DFT results

Q: What does PBE+D3(BJ) give for AlBNAs (space group #187)?
A: The formation energy is -0.16 eV/atom.

Task: estimate the PET-MAD-S 1.6 (machine-learned potential) result for ordered Nb3Al0.5Ga0.5 (space group #115) (SL with (m, n) = (2, 2)).
Answer: shear modulus (Hill average) 52.40 GPa, Young's modulus (Hill average) 138.8 GPa, Poisson's ratio (Hill average) 0.325, longitudinal speed of sound in a polycrystal 5.090 km/s, transverse speed of sound in a polycrystal 2.595 km/s and elastic Debye temperature 333.8 K

Q: What does PBE+D3(BJ) give for a two-dimensional crystal of GaSe (2L, θ = 180°, Se-over-hollow registry)?
A: The ionization energy is 5.42 eV.

Task: estimate the rVV10 result for a sheet of NbS2 (two layers, parallel, S over a deeper S).
Answer: lattice constant a 3.411 Å, mean distance to the nearest neighbour 2.505 Å, height between the outermost atoms 9.026 Å and spacing of the two layers' centres 5.928 Å

Q: What does PW91 give for W3Nb (space group #166) (remark: doubtful: it includes the strain energy of another functional's geometry)?
A: The formation energy is -0.06 eV/atom.

Task: estimate the PBEsol+D3(BJ) result for a two-dimensional crystal of Al2CuS4 (bilayer, 180° twist, S on top of S).
Answer: density of states within about 0.2 eV of the Fermi level 0.303 states/eV per atom and binding energy of the two layers 0.685 J/m²

Task: estimate the PET-OMat-S (machine-learned potential) result for ordered CdTe0.5Se0.5 (space group #186).
Answer: volume 33.1 Å³/atom

In the lab, PtAs2 (cubic pyrite, Pa-3) shows a bulk modulus of 224 GPa (powder, synchrotron X-ray diffraction in diamond anvil cell).
Task: estimate the GGA-PBEsol result for PtAs2 (space group #15).
Answer: bulk modulus 104 GPa